{"compound": "WMo3S8", "space_group": "Cm", "method": "HSE06@PBE", "calculated smallest direct gap [eV]": 1.990}
{"compound": "ordered In0.75Ga0.25Se", "space_group": "P3m1, no. 156", "system": "-2% biaxial strain in the (0001) plane", "method": "HSE06@PBE", "calculated smallest direct gap [eV]": 1.346}
{"compound": "ordered InP0.5As0.5", "space_group": "P-4m2, no. 115", "method": "DFT-r2SCAN", "calculated smallest direct gap [eV]": 0.526}
{"compound": "CdF2", "system": "sheet, +1.6% uniaxial strain along a shortest lattice vector", "method": "HSEsol", "calculated smallest direct gap [eV]": 5.802}
{"compound": "cubic WO3", "system": "-1.6% uniaxial strain along [001]", "method": "PBE0@PBE", "calculated smallest direct gap [eV]": 3.830, "experiment": "unstrained WO3 (P21/c): smallest direct gap = 3.5 eV (direct optical gap, photoelectrochemical)"}
{"compound": "As3 Ga7 P4", "space_group": "R3, no. 146", "system": "+0.5% biaxial strain in the (0001) plane", "method": "HSE06@PBE", "calculated smallest direct gap [eV]": 2.010}
{"compound": "Al2 In1 P3", "space_group": "Pmm2, no. 25", "method": "GW (G₀W₀@PBEsol)", "calculated smallest direct gap [eV]": 2.146}
{"compound": "Al1 In1 N4 Y2", "space_group": "R3m, no. 160", "method": "DFT-PBEsol", "calculated smallest direct gap [eV]": 1.271}
{"compound": "Au1 I1", "space_group": "P4_2/ncm, no. 138", "method": "r²SCAN+D3(BJ)", "calculated smallest direct gap [eV]": 2.124}
{"compound": "cubic BAs", "system": "+1.12% shear strain between [110] and [001]", "method": "DFT (LDA)", "calculated smallest direct gap [eV]": 3.152, "experiment": "unstrained BAs (F-43m): smallest direct gap = 4.12 eV (298 K, ellipsometry)"}
{"compound": "O2 Zr1", "space_group": "P4_2/nmc, no. 137", "method": "AM05", "calculated smallest direct gap [eV]": 4.049, "experiment": "O2 Zr1 (tetragonal, P42/nmc): smallest direct gap = 5.87 eV (film, nanostructure, 5 nm layers in Al2O3 nanolaminate, Al2O3 absorption subtracted, optical transmission and reflection)"}
{"compound": "Ge1 Sc2 Se2 Te2", "space_group": "I-4m2, no. 119", "system": "+0.75% uniaxial strain along [100]", "method": "DFT-r2SCAN", "calculated smallest direct gap [eV]": 0.624}
{"compound": "Al1 Ga2 In3 N6", "space_group": "P3m1, no. 156", "system": "+4.5% shear strain between [11-20] and [1-100]", "method": "PBE0@PBE", "calculated smallest direct gap [eV]": 2.018}
{"compound": "cubic AlP", "system": "+2.4% uniaxial strain along [110]", "method": "DFT-PBE", "calculated smallest direct gap [eV]": 2.873, "experiment": "unstrained AlP (cubic, F-43m): smallest direct gap = 3.6 eV (4.2 K, at Γ point)"}
{"compound": "Se", "space_group": "P3121", "system": "+4.5% shear strain between [11-20] and [1-100]", "method": "PBE+D3", "calculated smallest direct gap [eV]": 0.593, "experiment": "unstrained Se (P3221): smallest direct gap = 1.95 eV (at an unstated temperature)"}
{"compound": "zincblende GeC", "method": "GW (G₀W₀@PBE)", "calculated smallest direct gap [eV]": 4.256}